Simulation summary

YO2 (Immm)
functional: WC
volume per atom: 13.3 Å^3/atom
measured: YO2 (P21/c): volume = 17.16 Å³/atom (diffraction)

SrAuZn2Sn (I4mm)
functional: r²SCAN+SOC
volume per atom: 22.6 Å^3/atom

RhPSe (P213)
functional: PET-MAD-S 1.6 (machine-learned potential)
volume per atom: 16.5 Å^3/atom

Sr2Y (R-3m)
functional: PBEsol
remark: doubtful
ab-plane electron-phonon resistivity at 300 K: 139.7 μΩ cm
ρph(300 K) along c: 142.7 μΩ cm
λe-ph: 0.539
mean free path le of conduction electrons at 300 K: 1.710 nm

Mn2OsSi (F-43m)
functional: HSE06
remark: not the ground state
net magnetic moment μ: 2.00 μ_B/atom

W3Ga (Pm-3n)
functional: PBEsol
Poisson's ratio from the Hill-averaged bulk and shear moduli: 0.279
longitudinal sound velocity vl (polycrystalline): 5.258 km s⁻¹
polycrystalline transverse sound velocity: 2.909 km s⁻¹
θD from the mean sound velocity: 389.8 K

ZrNi6Al (P4/mmm), -1.5% biaxial strain in the (110) plane
functional: PBEsol
remark: without LO-TO splitting
maximum zone-center phonon frequency (no LO-TO splitting): 351 1/cm

NaLi2Ta3O6 (Cm)
functional: PET-OMAD-S (machine-learned potential)
arithmetic mean of the Voigt and Reuss shear moduli: 86.80 GPa
E_Hill: 218.7 GPa
Poisson's ratio from the Hill-averaged bulk and shear moduli: 0.260
longitudinal sound velocity vl (polycrystalline): 5.369 km s⁻¹
polycrystalline transverse sound velocity: 3.059 km s⁻¹
θD from the mean sound velocity: 468.6 K

Sr4MgSe5 (R-3m)
functional: r2SCAN
hole conductivity effective mass (directional harmonic mean): 0.550 m0

Mg2PdAg (P4/mmm)
functional: MACE-MPA-0 (machine-learned potential)
formation enthalpy: -0.50 eV atom⁻¹

Nb6PdGa (Pm-3)
functional: SOGGA
volume per atom: 16.7 Å^3/atom

NaSnIrH6 (P3m1)
functional: PBEsol
remark: doubtful: two programs disagree under PBEsol
birefringence (ne − no): -0.296

ordered Cd0.75Hg0.25Te (R3m), +2.25% uniaxial strain along [1-100], other dimensions held
functional: PET-OMat-S (machine-learned potential)
remark: without LO-TO splitting
maximum zone-center phonon frequency (no LO-TO splitting): 141 1/cm

Hg2MgSe2Te (Immm)
functional: SevenNet-0 (machine-learned potential)
volume per atom: 25.3 Å^3/atom

SrRuIrAs2 (I-4m2), on the lattice of BaRuIrAs2
functional: rev-vdW-DF2
density of electronic states g(E) within roughly 0.2 eV on either side of the Fermi level: 0.418 states/eV per atom

CaPbHf2O6 (Imm2), +3% biaxial strain in the (100) plane, other dimensions held
functional: HSE06
calculated band gap Eg: 4.45 eV

HfIn2Ga (I-4m2)
functional: r2SCAN
crystallographic density Dx: 9.725 g/cc
mean nearest-neighbour (NN) spacing: 2.931 Å
a-axis lattice constant: 4.145 Å
c: 9.497 Å
mean bond length between the Ga site and its 12 nearest neighbours: 3.078 Å

Mg2In2O5 (R3m), +3% uniaxial strain along [0001], other dimensions held
functional: PET-MAD-S 1.6 (machine-learned potential)
elastic strain energy: 7.425 meV per atom
applied uniaxial stress (σ > 0 for tension): 6.024 GPa

ordered In0.5Ga0.5S (R3m)
functional: rev-vdW-DF2
frequency of the lowest Γ-point optical mode (negative values denote imaginary frequencies): 56.04 1/cm

Ba3Hf2O7 (I4/mmm), -1.5% biaxial strain in the (100) plane
functional: B3PW91
calculated min. direct gap: 5.529 eV

Ba2SrIn (P4mm)
functional: PBEsol
⟨ρλ⟩ (orientational average): 23.42 10⁻¹⁶ Ω m²
ab-plane ρ × λ: 19.01 10⁻¹⁶ Ω m²
ρλ figure of merit for c-axis transport: 43.63 10⁻¹⁶ Ω m²
Poisson's ratio from the Hill-averaged bulk and shear moduli: 0.231
longitudinal sound velocity vl (polycrystalline): 2.488 km s⁻¹
polycrystalline transverse sound velocity: 1.473 km s⁻¹

RbIBr (C2/m)
functional: PBEsol
formation enthalpy: -1.35 eV atom⁻¹

KLiCu2Br4 (I222)
functional: MS2
remark: doubtful: it includes the strain energy of another functional's geometry
formation enthalpy: -0.99 eV atom⁻¹

Ti2Si3 (P63/mmc)
functional: r²SCAN+rVV10
formation enthalpy: -0.41 eV atom⁻¹

In3Se2SF3 (R32)
functional: HSE06
calculated band gap Eg: 1.66 eV

TiNi2 (Fd-3m)
functional: PBEsol
frequency of the lowest Γ-point optical mode (negative values denote imaginary frequencies): -39.38 1/cm

Ga4BSb5 (R3m)
functional: SevenNet-0 (machine-learned potential)
stiffness matrix element C44: 12.91 GPa
Poisson's ratio from the Hill-averaged bulk and shear moduli: 0.354
empirical-model Hv: 2.222 GPa
longitudinal sound velocity vl (polycrystalline): 3.441 km s⁻¹
polycrystalline transverse sound velocity: 1.637 km s⁻¹
θD from the mean sound velocity: 182.4 K

VNi (Pm-3m)
functional: r2SCAN
remark: doubtful: the cell is unstable against strain in DFT
stiffness matrix element C11: 142.3 GPa
stiffness matrix element C12: 207.6 GPa
stiffness matrix element C44: 120.4 GPa

Ti4ZnC2P (P-6m2)
functional: r2SCAN
formation enthalpy: -0.89 eV atom⁻¹

TiClBr3 (Cc)
functional: rVV10
frequency of the lowest Γ-point optical mode (negative values denote imaginary frequencies): 31.08 1/cm

SrMnRhP2 (I-4m2)
functional: PBEsol+DMFT
largest local d moment surviving at long times in the paramagnet: 0.476 Bohr magnetons
largest equal-time local magnetic moment of any d shell: 2.018 Bohr magnetons
quasi-particle mass in units of the bare band mass: 1.399

Cu2ZnCl4 (P-42m)
functional: PET-OMat-S (machine-learned potential)
volume per atom: 22.3 Å^3/atom